Simulation summary

Crystal	Symmetry	Case	Functional	Remark	Result	experimental value
MoO3-II	P21/m	-	PBE0@PBE	-	computed energy band gap 4.04 eV	MoO3 (Pnma): band gap = 2.9 eV (crystalline)
orthorhombic VTaO₄	Pmma	-	DFT-r2SCAN	doubtful: it includes the strain energy of another functional's geometry	E_form -2.75 eV/atom	-
monoclinic MgSiO₃ (magnesium metasilicate)	C2/m	(100)-oriented surface, slab thickness = 6.3 Å	DFT-PBEsol	-	valence band maximum below the vacuum level 7.74 eV	-
argutite (germanium(IV) oxide)	-	(001)-oriented surface, slab thickness = 7.3 Å	rigid-ion Morse (force field)	-	surface energy per unit area 2.65 J m-2	-
rhombohedral Na₂ClBr	R3̄m	-	DFT-PBEsol	-	computed minimum direct band gap 4.028 eV	-
orthorhombic MnCoPdNi	Pmm2	-	AM05	-	D(E) averaged from about 0.2 eV below to about 0.2 eV above E_F 0.922 states/eV per atom; mean Fermi velocity ⟨v_F⟩ 2.462 10⁵ m/s; spin polarisation in the vicinity of the Fermi level -34.40 %; maximum site-projected spin moment 3.222 Bohr magnetons	-
rhombohedral BiAlO₃	-	-	PBE0	-	computed energy band gap 4.85 eV	-
hexagonal In₂GaAlO₆	P6̄m2	neutral aluminum-on-indium antisite defect, 40-atom host supercell, chemical potentials taken from the elemental phases	DFT (LDA)	doubtful: it includes the strain energy of another functional's geometry	ΔE_f -2.70 eV	-
trigonal CuAl₃(101̄0) slab	P3̄m1	slab thickness = 4.8 Å	DFT-PBEsol	-	vacuum work function 4.30 eV	-
monoclinic magnesium wolframate(010) slab	-	slab thickness = 11.5 Å	DFT-HSE06	-	electron affinity (EA) 3.17 eV	-
NaSn2As2	R-3m	(11-20) surface, 6.1 Å film	DFT-PBE	-	mean nearest-neighbour (NN) spacing 2.738 Å; slab thickness between the outermost nuclei 4.223 Å; smallest interatomic separation 2.643 Å	-
rhombohedral CaGeSi	R3m	-	DFT-PBE	-	frequency of the lowest Γ-point optical mode (negative values denote imaginary frequencies) 143.6 cm⁻¹	-
Pd4Se	P-421c	-	DFT-PBEsol	-	D(E) averaged from about 0.2 eV below to about 0.2 eV above E_F 0.447 states/eV per atom	-
monoclinic GaAl₅P₆	Pm	selenium replacing phosphorus (site 6 of 6), 1 of 12 replaced	DFT (LDA)	doubtful	total magnetic moment per cell 0.000 Bohr magnetons; maximum site-projected spin moment 0.000 Bohr magnetons	-
hexagonal trisodium antimonide	P6₃/mmc	-	revTPSS	doubtful: it includes the strain energy of another functional's geometry	E_form -0.46 eV/atom	formation enthalpy = -200 kJ/mol, or -0.53 eV/atom (298 K, thermochemical tables)
tetragonal Hf₃ZrN₄	P4/mmm	neutral nitrogen-site vacancy (next to 5 Hf and 1 Zr), 32-atom host supercell, chemical potentials taken from the elemental phases	PET-OMat-S (machine-learned potential)	-	ΔE_f 3.37 eV	-
orthorhombic HfZrN(100) slab	Pmn2₁	slab thickness = 8.1 Å	DFT-PBE	doubtful: it includes the strain energy of another functional's geometry	surface energy per unit area 2.32 J m-2	-
trigonal CuSbPCl	P3m1	two-dimensional crystal, 4-layer-thick film	PBE+D3(BJ)	-	cleavage energy 0.87 J m-2	-
TiMo3S8	P-6m2	-	vdW-DF-cx	-	computed occupied-unoccupied gap 0.000 eV	-
RuRhAl2	P4/mmm	(110) surface, 10.5 Å film	DFT-PBEsol	-	mean nearest-neighbour (NN) spacing 2.548 Å; slab thickness between the outermost nuclei 8.412 Å; smallest interatomic separation 2.519 Å	-
rhombohedral La₄HfZr₃O₁₄	R3̄m	-	DFT-PBEsol	doubtful	reciprocal of the direction-averaged inverse hole effective mass 0.786 mₑ	-
tetragonal AlInN₂(110) slab	P4/mmm	slab thickness = 8.8 Å	HSE06@PBE	-	electron affinity (EA) 3.00 eV	-
rhombohedral GeSb₂Se₂Te₂	R3m	neutral selenium-on-antimony antisite defect (next to 3 Sb and 3 Se), 28-atom host supercell, chemical potentials taken from the elemental phases	DFT (LDA)	doubtful: it includes the strain energy of another functional's geometry	ΔE_f 0.30 eV	-
orthorhombic Ti₃Al₅	Pmmm	lead replacing aluminum (site 1 of 4), 1 of 20 replaced	PET-OMAD-S (machine-learned potential)	-	energy of substitution 1.12 eV	-
monoclinic Pb₃Sn₂S₅	C2/m	-	DFT-r2SCAN	-	unit cell dimension a 13.22 Å; unit cell dimension b 5.911 Å; lattice parameter c 9.348 Å; calculated density 6.550 g/cc; mean nearest-neighbour (NN) spacing 2.907 Å; angle β between the conventional lattice vectors a and c 134.9 degrees	-
monoclinic CSi₄(010) slab	C2/m	slab thickness = 7.0 Å	DFT-r2SCAN	-	D(E) averaged from about 0.2 eV below to about 0.2 eV above E_F 0.145 states/eV per atom	-
tetragonal PtAu	P4/mmm	-	PW91	-	D(E) averaged from about 0.2 eV below to about 0.2 eV above E_F 1.029 states/eV per atom	-
rhombohedral InS (indium(II) sulfide)	R3m	two-dimensional crystal, 4-layer-thick film	PBE+D3(BJ)	doubtful	electron affinity (EA) 4.87 eV	-
TiSnS4	P-3m1	Bi substituting for S (next to 3 Ti), under -1.2% of biaxial strain in the (0001) plane, 1 in 16	DFT-PBE	doubtful: it includes the strain energy of another functional's geometry	energy of substitution 2.09 eV	-
SnGeS₄	-	aluminum replacing germanium in a sheet, 25% Al substitution	SCAN	doubtful	total magnetic moment per cell 0.302 Bohr magnetons; maximum site-projected spin moment 0.015 Bohr magnetons	-
hexagonal TaNbN₂(112̄0) slab	P6̄m2	slab thickness = 4.4 Å	DFT-PBE	-	D(E) averaged from about 0.2 eV below to about 0.2 eV above E_F 0.914 states/eV per atom	-
Ti2NbVO8	P1	-	DFT-PBE	doubtful: it includes the strain energy of another functional's geometry	E_form -2.76 eV/atom	-